Computed values

At the r2SCAN+rVV10 level, the glaserite-type K3O8TmV2(0001) surface (remark: the crystal distorts in a learned potential; 4f levels left out) shows a semilocal electron affinity of 2.71 eV and a semilocal ionisation energy of 6.49 eV.

At the r2SCAN+rVV10 level, Li2CaGeO4 (I-42m) shows a volume of 10.7 Å³/atom. Measurements on it find a volume of 10.89 Å³/atom (diffraction).

At the hybrid DFT (HSE06) level, triclinic AuGaS5Zn3 (#1) shows a theoretical band gap of 2.72 eV.

According to DFT (r2SCAN), the monoclinic As8B15GaP8(20-1) surface (#5) (remark: may be polar) has a surface energy of 1.78 J/m2.

According to DFT (r2SCAN), the orthorhombic ordered Mg0.25Cd0.25Zn0.5O(120) surface (#31) has a surface energy of 1.16 J/m2.

According to r2SCAN+U+rVV10, tetragonal Mo2O6Ta (#102) has a largest atomic moment of 1.68 μB and a magnetisation of 0.00 T.

At the DFT (r2SCAN) level, rhombohedral Bi3InSe6 (#160) shows an electronic permittivity by r2SCAN of 13.88.

According to DFT (r2SCAN), triclinic Ba12O28Ru3V (#1) has a density of 5.69 g/cm³, an energy above competing phases of 168 meV/atom and a cohesive energy of 5.02 eV/atom.

At the DFT (r2SCAN) level, the Cu(i) defect in rhombohedral N2Ti3 (#167) shows a volume that one added Cu atom takes up of 15.0 Å³ and a change of the cell's net moment with one Cu atom added of 0.00 μB.

According to DFT (r2SCAN), cubic BEuPd3 (#221) has a density of 9.81 g/cm³, an energy above competing phases of 134 meV/atom, a cohesive energy of 4.65 eV/atom and a states at Fermi level of 1.06 per eV per atom.

At the DFT (r2SCAN) level, L12 Ag3Au (Pm-3m) shows a bulk modulus of 115 GPa.

At the DFT-PBEsol level, the H(i) defect in rhombohedral MgOSc2 (#166) shows a binding energy of one added H atom of 0.94 eV, a volume that one added H atom takes up of 1.1 Å³ and a change of the cell's net moment with one H atom added of 0.00 μB.

According to hybrid DFT (HSE06), Cl6Cs2NaSb double perovskite (#225) has a theoretical least direct gap of 4.07 eV and a theoretical band gap with spin-orbit coupling of 3.79 eV.

At the DFT (r2SCAN) level, Ca12MnV7O32 (P1) shows a shear modulus of 40 GPa and a Young's modulus of 106 GPa.

According to fully quasi-harmonic phonons in HSE06 (with r2SCAN's k-mesh correction), CuPN2 (I-42d) has a mean linear thermal expansion at 300 K in the full quasi-harmonic approximation by HSE06 of 7.7 10⁻⁶/K.

According to r2SCAN+rVV10, the tetragonal GaHf4P(211) surface (#124) has a surface energy of 2.28 J/m2.

According to DFT-PBEsol, hexagonal InN2Zr3 (#194) has a density of 7.56 g/cm³, an energy above competing phases of 28 meV/atom and a states at Fermi level of 0.55 per eV per atom.

At the DD-r2SCANH with spin-orbit coupling level, hexagonal ordered W0.25Mo0.75Se2 (#187) shows an excess of the least direct gap over the band gap by DD-r2SCANH of 0.10 eV.

According to hybrid DFT (HSE06), monoclinic Cu2MgSSe3Si (#8) has a net moment of 0.00 μB/atom.

At the rev-vdW-DF2 level, orthorhombic BiO3Tl (#33) shows an energy of formation of -1.02 eV/atom.

At the DFT (r2SCAN) level, the orthorhombic CoSiZr(112) surface (#62) shows a work function of 4.05 eV.

According to DFT (r2SCAN), cubic AlBi8Ni8Pr7 (#216) has an energy of formation of -0.62 eV/atom.

At the DFT (r2SCAN) level, AlB2-type B2Y shows a volume of 12.2 Å³/atom. As measured, it has a volume of 12.12 Å³/atom (diffraction).

At the DFT (r2SCAN) level, orthorhombic C4GaTi6 (#63) shows a shear modulus of 142 GPa and a Young's modulus of 344 GPa.

At the HSE06+D3 level, CuPt-ordered GaAlAs2 (R3m) shows a theoretical band gap of 1.93 eV.

According to DFT (r2SCAN), the orthorhombic Mo5W7(150) surface (#65) has a work function of 4.13 eV.

According to r2SCAN+rVV10, tetragonal Pb4Sn11Te16W (#139) has a bulk modulus of 38 GPa.

According to DFT (r2SCAN), tetragonal Co2GaZr2 (#127) has a mean energy of a set of vacancies of 1.23 eV.

At the r2SCAN+rVV10 level, chalcopyrite GeMgP2 shows a surface energy of the lowest termination of (001) of 0.898 J/m².

At the r2SCAN+rVV10 level, orthorhombic GaLaOSe2 (#29) shows a shear modulus of 35 GPa and a Young's modulus of 88 GPa.

According to DFT (r2SCAN), the He(i) defect in pyrochlore O7Ti2Y2 has a binding energy of one added He atom of -1.28 eV, a volume that one added He atom takes up of 4.6 Å³ and a change of the cell's net moment with one He atom added of 0.00 μB.

According to PET-MAD, the Fe2P-type GePt2(11-21) surface (#189) has an adsorption energy of whole H2O by a learned potential, which relaxed the structures of -0.18 eV.